- Y3In3Se5S (Cm): PBEsol (remark: doubtful) CBM effective mass 0.40 m_0
- Al4Pt2RhRu (P4mm, #99), (110) surface, 8.7 Å thick: HSE06 (remark: doubtful) work function Φ 4.8 eV
- ScY2Mg (P4/mmm, #123), (110) surface, 5.0 Å thick: LDA work function Φ 3.2 eV
- Ga3InTeSe3 (P1, #1), neutral gallium-site vacancy (V_{Ga}) (site 1 of 6), 32-atom supercell: HSE06+D3(BJ) (remark: doubtful) calculated largest Eg near the Fermi energy 0.932 eV
- Ag2CuAl2 (R3m): WC N(E) within ~0.2 eV of EF 0.235 states/eV per atom
- Co6PdNi (P3m1), (11-20) surface, 6.3 Å film: r2SCAN+rVV10 (remark: doubtful: it includes the strain energy of another functional's geometry) γ_surf 2.5 J/m²
- NiRb2H4, (100) surface slab, roughly 9 angstroms thick, using the ordered phase's crystallographic axes, outermost hydrogen atoms replaced by chlorine: HSE06 calculated Eg 2.8 eV
- KH3O2 (P21/c): HSE06 calculated largest Eg near the Fermi energy 6.113 eV, calculated HOMO-LUMO gap 6.113 eV
- Sn2Sc3Zr3 (Fmmm, #69): vdW-DF-cx (remark: doubtful: it includes the strain energy of another functional's geometry) formation energy from the elements -0.4 eV per atom
- V2SrO6 (C2/m, #12), (110) surface, 10.0 Å thick: LDA (remark: doubtful: this method may have relaxed the cell to another structure than the given one) ionisation energy 6.7 eV
- HfGe (Fm-3m, #225), (001) surface, 16.1 Å thick: PET-MAD-S 1.6 (machine-learned potential) γ_surf 1.0 J/m²
- Au4Cr (I4/m, #87): r2SCAN N(E) within ~0.4 eV of EF 0.439 states/eV per atom, spin polarization near EF 36.17 %, maximum site-projected spin moment 3.884 μB; vs observed: ordered moment 3.2 μB (Au4X structure, for Cr, literature magnetic measurement)
- Fe5Si (P-3m1, #164), (10-10) surface, 10.2 Å thick: EV93 N(E) within ~0.2 eV of EF 0.816 states/eV per atom, spin polarization near EF -31.02 %, maximum site-projected spin moment 2.699 μB
- Sn6Co4Ca (I-42m, #121), (001) surface, 9.3 Å thick: r2SCAN+rVV10 N(E) within ~0.2 eV of EF 0.411 states/eV per atom
- MgSeO3 (Pnma, #62), (100) surface, 11.8 Å thick: SCAN ionisation energy 6.9 eV
- Na2SVO4F3 (P-1, #2), neutral vanadium-site vacancy (v_{V}) (site 1 of 2), 44-atom supercell: HISS calculated largest Eg near the Fermi energy 3.252 eV, calculated HOMO-LUMO gap 3.252 eV, cell spin magnetic moment 3 μB, maximum site-projected spin moment 0.842 μB
- RuCo2Ni2 (C2/m), (100) surface, 3.6 Å film: PBEsol N(E) within ~0.2 eV of EF 1.508 states/eV per atom, spin polarization near EF -51.32 %, maximum site-projected spin moment 1.700 μB
- GaNi2Si (P4/mmm, #123), (110) surface, 7.9 Å thick: MS-PBEl work function Φ 4.7 eV
- BiCd2YO6 (R3, #146), neutral cadmium-site vacancy (V_{Cd}) (site 1 of 2), 40-atom supercell: TASK cell spin magnetic moment 2 μB, maximum site-projected spin moment 0.209 μB
- Pt2Zr2SSe7 (P3m1, #156), bismuth dopant on a selenium site (Bi_{Se}) (site 3 of 7), on 1 of 21 sublattice sites: rVV10 N(E) within ~0.4 eV of EF 0.284 states/eV per atom
- SrMg5Se6 (C2/m): HSE06 average distance from Se to its 6 nearest neighbors 2.808 angstrom
- La4Si2Sb (I-42d, #122), germanium dopant on a silicon site (Ge_{Si}), on 1 of 8 sublattice sites: PBEsol N(E) within ~0.4 eV of EF 0.703 states/eV per atom
- Ni3Sb2As2 (P2_1/c, #14), silver dopant on a nickel site (Ag_{Ni}) (8-fold site), on 1 of 12 sublattice sites: PBEsol energy of substitution 1.5 eV
- GaAgSc2 (P4/mmm, #123), (110) surface, 7.0 Å thick: HSE06 calculated Eg 0.0 eV
- La3FeAu (C2/m): r2SCAN minimum atomic pair distance r_min 2.392 angstrom
- ordered InP0.6As0.4 (C2, #5), (100) surface, 18.8 Å thick: rSCAN CBM depth below vacuum 3.6 eV
- CuSe2Cl (P2_1/c, #14), two-dimensional crystal, 2-layer-thick film: HISS+SOC calculated Eg 1.9 eV; vs observed: bulk CuSe2Cl (P21/c): band gap 1.45 eV
- ScTeS (Cmcm, #63), neutral antisite tellurium on the scandium sublattice (Te_{Sc}), 36-atom supercell: r2SCAN N(E) within ~0.4 eV of EF 0.217 states/eV per atom
- CoPt3Al4 (R3): PBEsol N(E) within ~0.4 eV of EF 0.537 states/eV per atom, G_Hill 70.77 GPa, VRH Young's modulus 189.3 GPa, highest Γ-point phonon frequency of the simulation cell 372.5 cm^-1, mixing enthalpy with respect to P213 PtAl and P213 CoAl 25.68 meV per atom, Poisson's ratio (Voigt–Reuss–Hill average) 0.337
- ordered InP0.875Sb0.125 (R3m, #160), neutral indium-site vacancy (V_{In}) (site 7 of 8), 48-atom supercell: PBEsol+D3 (remark: doubtful) cell spin magnetic moment 0.001 μB, maximum site-projected spin moment 0.000 μB
- Pd2MoSi3 (Pmc2_1, #26): r2SCAN lattice parameter a 3.425 angstrom, cell length b 9.253 angstrom, c-axis length 5.524 angstrom, density 7.455 g cm⁻³, mean NN distance 2.448 angstrom, minimum atomic pair distance r_min 2.402 angstrom
- Sn3Nb2Zr3 (P6_3/mcm, #193): r2SCAN lattice parameter a 8.376 angstrom, c-axis length 5.618 angstrom